Computed values

IrPd2O6 (211) surface (P42/mnm) by PBEsol -> surface energy γ 1.19 J/m^2
TaGaO4 (I41md) by r2SCANh -> formation energy per atom -2.67 eV/atom
zincblende GaP by HSE06 -> calculated Eg^dir 2.79 eV, calculated band gap including spin-orbit coupling 2.23 eV [experimental value: smallest direct gap 2.8 eV (zincblende, 0 K), band gap 2.26 eV (300 K)]
Ti6Mg22O27 (P2/m) by HSE06 -> calculated Eg^dir 1.34 eV
IrYH6 (01-12) surface (R-3m) by r²SCAN -> E_vac − E_VBM 6.28 eV
Ba7Ca8SnO16 (Pmn21) by r2SCAN, harmonic -> r2SCAN frequency of the lowest optical mode at Γ (negative values denote imaginary frequencies) 31 cm^-1, highest zone-centre mode frequency from r²SCAN, neglecting LO–TO splitting 557 cm^-1, min. cell-doubling phonon freq. (r2SCAN, imaginary as negative) 15 cm^-1, phonon ω_min (r2SCAN, negative if imaginary, else 0) 0 cm^-1, highest phonon frequency calculated with r2SCAN 562 cm^-1, average phonon frequency (r2SCAN) 240 cm^-1
WSc2N4 (Fd-3m) by r²SCAN -> V/N 12.2 Å³/atom
WSeS (P-3m1), neutral tungsten vacancy defect by r2SCAN+rVV10 -> vacancy-induced change in total magnetic moment 0.00 μB
BiIn (Cmcm) by HSE06 -> calculated E_gap 0.00 eV
Al2BeMgSi2N6 (P1) by r2SCAN0 -> V/N 9.7 Å³/atom
CuVO4H2 (100) surface (C2/c) by r2SCAN+rVV10 -> work function φ 3.86 eV
Na2Mo3Se4 (P-1), (001) surface by r²SCAN (remark: may be polar) -> surface energy γ 0.53 J/m^2
SrTa2O6 (P4/mmm), (001) surface, on: cation by r²SCAN (remark: with the H2O split) -> energy of adsorption of H2O at a metal or metalloid ion site -1.81 eV, cation-site adsorption energy of H2O relative to that of NH3 0.16 eV
Ta14S29 (P1) by r2SCAN+rVV10 -> formation energy per atom -1.14 eV/atom
Ir2Nd2BaH12Te (P-3m1) by r²SCAN -> formation energy per atom -0.74 eV/atom
Pt5La2B2 (P4/mmm) by LDA -> V/N 16.2 Å³/atom